Simulation summary

monoclinic ordered Cd0.5Zn0.5SiSbP in C2 | PBEsol | bulk modulus: 66 GPa
tetragonal YRu2GeSi in I4mm | PBEsol | bulk modulus: 155 GPa
Cu2AuIn in P4/mmm | HSE06 | bulk modulus: 115 GPa
cubic NbV3C4 in Pm-3m | r2SCAN | bulk modulus: 312 GPa
orthorhombic ordered MnFeIn0.5Ga1.5 in Fmmm | SevenNet-l3i5 (machine-learned potential) (remark: not the ground state) | bulk modulus: 91 GPa
hexagonal ordered CuAl0.5Ga0.5O2 in P-6m2, m/n superlattice, m = 2, n = 2 | PET-MAD-S 1.6 (machine-learned potential) | bulk modulus: 175 GPa
cubic TiIrZnAl in F-43m | PET-OMat-S (machine-learned potential) | bulk modulus: 166 GPa
RuCd2 in I4/mcm | PET-OMat-S (machine-learned potential) | bulk modulus: 81 GPa
monoclinic Ag2ZnSiSe2S2 in Pc | PBEsol | bulk modulus: 65 GPa
monoclinic Mg4SbPN6 in Cm | PBEsol | bulk modulus: 135 GPa
Cd5S2SeTe2 in R3m | PBEsol | bulk modulus: 49 GPa
cubic FrCdI3 in Pm-3m | PET-MAD-S 1.6 (machine-learned potential) | bulk modulus: 21 GPa
rhombohedral Cs5CuAs2 in R-3m | PET-OMat-S (machine-learned potential) | bulk modulus: 14 GPa
NiO in P42/mmc | PBEsol | bulk modulus: 211 GPa; vs measured: NiO (low-pressure distorted rock salt, Fm-3m): bulk modulus 192 GPa (powder, 295 K, synchrotron XRD in diamond anvil cell)
orthorhombic HfIrCu in Cmcm | PBEsol | bulk modulus: 201 GPa
tetragonal ordered Sc0.5Al0.5YN2 in I-4 | PBEsol | bulk modulus: 140 GPa